Computed values

Formula, Symmetry, System, Functional, Remark, Result, lab value
Mg5Ag6In, Immm, -, r2SCAN meta-GGA, -, formation energy -0.19 eV/atom, -
S7SeTi2Zr2, P3m1, in the unit cell of Hf2Zr2S7Se, DFT-LDA, doubtful: the gap is so narrow that the bands may be crossed or inverted, calculated band gap 0.08 eV, -
AuCs2CuTe2, C2/m, -, r2SCAN meta-GGA, -, electron effective mass 0.34 m_e, -
O2Si, Imma, -, SG4, -, calculated smallest direct gap 2.204 eV, "O2Si (P42/mnm): optical gap = 8.75 eV (single crystal, 290 K, optical absorption threshold)"
Br6CsI, P-1, initial symmetry P-1, SevenNet-0+D3(BJ) (machine-learned potential), -, formation energy -0.86 eV/atom, -
BiCdPb3, P2_1/m, -, r2SCAN meta-GGA, -, calculated band gap 0.00 eV, -
MoPt3, P6_3/mmc, -, DFT (PBEsol), -, density of states within about 0.2 eV of the Fermi level 0.717 states/eV per atom; shear modulus (Hill average) 113.1 GPa; Young's modulus (Hill average) 301.0 GPa; energy relative to the Pmmn structure 51.85 meV/atom; Poisson's ratio (Hill average) 0.331; longitudinal speed of sound in a polycrystal 4.872 km/s, -
C2Sc, C2/c, -, DFT (PBEsol), -, volume 11.2 Å³/atom, -
Al2STe2, Imm2, -, PET-OMat-S (machine-learned potential), -, formation energy -0.63 eV/atom, -
Sb4TeSe3Cl4, P3m1, on the lattice of Sb4TeSe3Br4, TM, -, hole mass (harmonic mean over directions) 1.204 m_e, -
GaNi2Pt, I-4m2, at 5 GPa, r2SCAN meta-GGA, -, change in volume -2.186 %, -
LaPRh, I4_1md, -, r2SCAN meta-GGA, -, volume 20.5 Å³/atom, -